DFT results

| crystal | space group | case | functional | remark | calculated electronic band gap [eV] | measured |
|---|---|---|---|---|---|---|
| Zr2Sn2SSe7 | - | sheet, -1.2% uniaxial strain in its plane, at right angles to a shortest lattice vector | WC | - | 0.00 | - |
| CaCd2 | Imma | on the lattice of CaZn2 | WC | - | 0.00 | - |
| PdPtSe₂ | P-3m1, #164 | - | WC | - | 0.00 | - |
| YSc₄In₂N₇ | R3m, #160 | -3% (11-20) biaxial strain, out-of-plane dimension fixed | PBEsol | - | 0.58 | - |
| YPO4 | I41/amd | on the lattice of YAsO4 | PBE | - | 5.11 | unstrained YPO4 (I41/amd): optical gap = 8.55 eV (powder, 7 K, exciton peak in VUV luminescence excitation spectrum) |
| Cd₆Se₅Te | R3, #146 | uniaxial strain ε = +2% along [0001] | PBE0@PBE | - | 2.03 | - |
| hexagonal GaP | - | - | PBE | - | 1.28 | GaP (wurtzite, P63mc): band gap = 2.13 eV (nanostructure, 4 K) |
| LaYAl₂O₆ | I-42m, #121 | - | r²SCAN | - | 4.22 | - |
| β-Ge3N4 | P63/m | -0.5% biaxial strain in the (0001) plane | PBEsol | - | 1.80 | - |
| Mo2S3Se | P-3m1 | +1% biaxial strain in the (0001) plane | GFN1-xTB (tight binding) | doubtful: it relaxed to a cell whose proportions differ from the given one's by over 8% | 0.68 | Mo2S3Se (alloy, P63/mmc): optical gap = 1.79 eV (1 layer, photoluminescence) |
| ordered Ge₀.₃Si₀.₇ | Cm, #8 | - | LAK | - | 0.97 | Ge0.3Si0.7 (alloy, amorphous): optical gap = 1.5 eV (film, hydrogenated amorphous alloy) |
| 2H-AlN | - | uniaxial strain ε = +1% along [11-20] | HSE06@PBE | - | 5.31 | unstrained AlN (adamantine, P63mc): band gap = 6.2 eV (300 K) |